Simulation summary

Task: estimate the PBE result for SnGeTe2 (P4/mmm).
Answer: formation enthalpy -0.15 eV per atom

Task: estimate the PET-OMAD-S (machine-learned potential) result for rhombohedral TaSiC2 (R3m).
Answer: formation enthalpy 0.07 eV per atom

Task: estimate the PBEsol result for tetragonal ordered Sc0.5Al0.5N (P4/mmm) ((110) biaxial strain, ε∥ = +1.6%, ε⊥ = 0).
Answer: directionally averaged hole effective mass (harmonic mean) 0.272 m_e, total energy per atom referenced to zero strain 7.947 meV per atom and mean in-plane stress σ∥ (positive = tensile) 7.915 GPa

Task: estimate the r2SCAN result for antifluorite K2Se (Fm-3m) (+3% biaxial strain in the (001) plane).
Answer: effective mass of electrons 0.34 m_e

Task: estimate the PBEsol result for orthorhombic BaPbZr2O6 (Pmm2) ([010] axis strained uniaxially by +0.5%).
Answer: maximum first-shell Ba–neighbour separation r_max 3.140 angstrom and average Poisson strain -0.122 %

Task: estimate the PBEsol result for O3-NaScO2 (+1.5% equibiaxial strain in (0001)).
Answer: volume 11.9 A^3/atom
Experimentally, unstrained NaScO2 (R-3m) has a volume of 11.77 Å³/atom (diffraction).

Task: estimate the PBE result for cubic Rb2MoCl6 (Fm-3m).
Answer: wavenumber of the lowest-lying optical phonon at the Brillouin zone centre (negative if imaginary) 30.71 cm^-1

Task: estimate the PBE result for Rb2NaFeF6 (Fm-3m) (remark: without LO-TO splitting).
Answer: highest Γ-point phonon frequency 484 cm^-1